Task: estimate the DFT (LDA) result for KFe2As2 [#139].
Answer: magnetic moment per atom 0.25 μB/atom

Q: What does DFT-PBEsol give for Co3Cu [Pm-3m]?
A: The magnetic moment per atom is 1.28 μB/atom.

Q: What does DFT-r2SCAN give for the (001) surface of CrF2 [P21/c] (9.4 Å film)?
A: The magnetic moment per atom is 1.33 μB/atom.

Q: What does DFT-r2SCAN give for MnCoP [#62]?
A: The magnetic moment per atom is 1.03 μB/atom.
Measurements on it find a saturation moment per atom of 1.01 μB (powder, magnetization).

Task: estimate the DFT-PBE result for the (100) surface of CoFe [Cmmm] (6.9 Å film).
Answer: magnetic moment per atom 2.27 μB/atom

Task: estimate the DFT-PBE result for the (100) face of Cu2MnSn [#40] (4.3 Å film) (remark: not the ground state).
Answer: magnetic moment per atom 0.96 μB/atom

Q: What does DFT-PBEsol give for a nanosheet of Mn2P2Se5S (remark: not the ground state)?
A: The magnetic moment per atom is 0.91 μB/atom.

Q: What does rev-vdW-DF2 give for Ni2Cl3Br [#12]?
A: The magnetic moment per atom is 0.67 μB/atom.

Q: What does DFT-PBEsol give for HfCoNiSi2 [#119]?
A: The magnetic moment per atom is 0.09 μB/atom.

Q: What does DFT-PBEsol give for the (110) surface of VNbO4 [I41md] (9.4 Å film)?
A: The magnetic moment per atom is 0.33 μB/atom.

Q: What does DFT (LDA) give for a sheet of VSn3S8 [P-3m1] (1 layer)?
A: The magnetic moment per atom is 0.08 μB/atom.

Task: estimate the DFT-r2SCAN result for BiVP2Br2 [#6].
Answer: magnetic moment per atom 0.06 μB/atom